Simulation summary

| Crystal | Space group | Theory | Cell volume per atom [Å³ per atom] | measured |
|---|---|---|---|---|
| Ca$_{16}$CoSi$_7$O$_{32}$ | P1, triclinic | r2SCAN | 12.4 | - |
| CuScSeS | P3m1, trigonal | r²SCAN+rVV10 | 19.0 | - |
| triclinic Ag₂HgSnSeS₃ | P1 | HSE06 | 25.8 | - |
| Ag40AlSb7S32 | Cm | r²SCANh | 21.4 | - |
| Li$_3$MgPt$_2$ | Fmmm, orthorhombic | r²SCAN+rVV10 | 13.9 | - |
| PbGeO$_3$ | R-3, rhombohedral | r2SCAN | 17.1 | volume = 17.08 Å³/atom (293 K, diffraction) |
| Ti$_2$RhAl | I4/mmm, tetragonal | r2SCAN | 15.3 | - |
| Zr$_2$TaCo$_2$ | I4/mmm, tetragonal | revTPSS | 16.5 | - |